First-principles data

crystal; space group; method; remark; volume per atom [Å³ per atom]; measured
La2RuPd; Fm-3m; DFT (PBEsol); -; 22.5; -
monoclinic BiPTe3; C2/m, no. 12; rev-vdW-DF2; -; 30.9; -
orthorhombic ZnAlNO; Pca21, no. 29; DFT (PBEsol); -; 11.0; -
trigonal Nb2Ru; P-3m1, no. 164; DFT (PBEsol); -; 16.0; -
Hf5NbIn2; I4/mmm; PET-OMAD-S (machine-learned potential); -; 21.1; -
cubic NbGe; P213, no. 198; DFT (r2SCAN); -; 16.9; -
hexagonal TaIrCo; P63/mmc, no. 194; N12; -; 13.6; -
rhombohedral TiMo4; R-3m, no. 166; PET-OMat-S (machine-learned potential); -; 15.7; -
orthorhombic Mg4TiIn; Amm2, no. 38; DFT (r2SCAN); -; 21.6; -
Cs2PbO2; P-1; MACE-MPA-0 (machine-learned potential); -; 30.3; -
monoclinic Ir8Pt; C2/m, no. 12; GFN1-xTB (tight binding); -; 15.6; -
tetragonal Zr2Ti2BiSb; I4mm, no. 107; PET-MAD-S 1.6 (machine-learned potential); -; 21.3; -
monoclinic ordered Ag2HgSnSe3.5S0.5; Pm, no. 6; DFT (PBEsol); -; 26.9; -
rhombohedral silver aluminum selenide; R-3m, no. 166; DFT (PBEsol); -; 22.8; AgAlSe2 (I-42d): volume = 23.83 Å³/atom (diffraction)
NiCl2; P63mc; DFT-LDA; -; 18.0; NiCl2 (R-3m): volume = 20.31 Å³/atom (diffraction)
monoclinic Li2BaSiSSe3; Cm, no. 8; DFT (PBEsol); -; 23.8; -
tetragonal cuprous oxide; P43212, no. 96; DFT (PBEsol); -; 12.4; Cu2O (Pn-3m): volume = 12.96 Å³/atom (diffraction)
Zr4TiO5; C2/m; DFT (r2SCAN); -; 13.1; -
rhombohedral CoNi3; R-3m, no. 166; PET-OMat-S (machine-learned potential); -; 10.8; -
tetragonal silver zinc phosphate; I-4, no. 82; DFT (r2SCAN); -; 14.2; AgZnPO4 (P21/c): volume = 14.08 Å³/atom (296 K, diffraction)
orthorhombic Ag2AuCu5; Cmmm, no. 65; PET-MAD-S 1.6 (machine-learned potential); -; 13.8; -
monoclinic BaSn2O3; C2/c, no. 15; hybrid DFT (HSE06); -; 21.0; -
orthorhombic CdH2F4; Fddd, no. 70; SevenNet-l3i5 (machine-learned potential); -; 10.9; -
SrMgAg2In2; P-3m1; PET-OMat-S (machine-learned potential); -; 25.5; -
monoclinic K4AuBr2Cl; P2/m, no. 10; DFT-LDA; -; 31.5; -
monoclinic Zr6C2N3O; C2/m, no. 12; MACE-MPA-0 (machine-learned potential); -; 12.5; -
monoclinic Ir2Cu2SO5; Cm, no. 8; SevenNet-l3i5 (machine-learned potential); doubtful: it relaxed to a cell whose proportions differ from the given one's by over 8%; 12.9; -
monoclinic Sb3AsTe3; Pm, no. 6; rev-vdW-DF2; -; 30.6; -
CsInBiH; P3m1; AM05; -; 33.6; -
Hf2ZrC3; I4/mmm; DFT (r2SCAN); -; 12.7; -
monoclinic Au4Cu2Zn3; C2/m, no. 12; DFT (PBEsol); -; 14.7; -
rhombohedral Sc4NiCu2Ga; R-3m, no. 166; r2SCAN+rVV10; -; 16.9; -